At the PET-OMAD-S+D3(BJ) (machine-learned potential) level, W2Mo2Se7Te (space group Pm) shows a ΔEf of -0.56 eV/atom.
At the WC level, cubic barium titanate (uniaxial [110] strain of +1%) shows a calculated Eg^dir of 1.832 eV. As measured, unstrained BaTiO3 (Pm-3m) has a band gap of 3.41 eV (thermal gap from high-temperature equilibrium conductivity (above 600 C), conductivity minimum vs PO2).
At the DFT-PBE level, In2GaN3 (space group Cmc2_1) shows a calculated Eg^dir of 0.206 eV.
According to r2SCAN+rVV10, Ti3ZrO8 (space group Pmm2) has a hole conductivity effective mass (directional harmonic mean) of 1.483 mₑ.
At the DFT-PBE level, hafnium silicate (space group Cmmm) (-1% (001) biaxial strain) shows an atomic volume of 10.2 Å³/atom. In experiments on unstrained HfSiO4 (I41/amd), the volume is 10.73 Å³/atom (diffraction).
According to PBE+SOC, BaCa3 (space group Fm-3m) (on the lattice of BaSr3) (remark: doubtful) has a density of states within about 0.2 eV of the Fermi energy of 1.782 states/eV per atom and an average Fermi velocity of 2.528 10⁵ m/s.
According to DFT-PBE, Rh2Sn (space group Pnma) (uniaxial [010] strain of +1%) has a density of states within about 0.4 eV of the Fermi energy of 0.790 states/eV per atom, an energy relative to the unstrained structure of 0.449 meV/atom and a uniaxial stress (tension positive) of 1.056 GPa.
According to GFN1-xTB (tight binding), cubic aluminum phosphide (-0.5% (110) biaxial strain) has an atomic volume of 21.3 Å³/atom.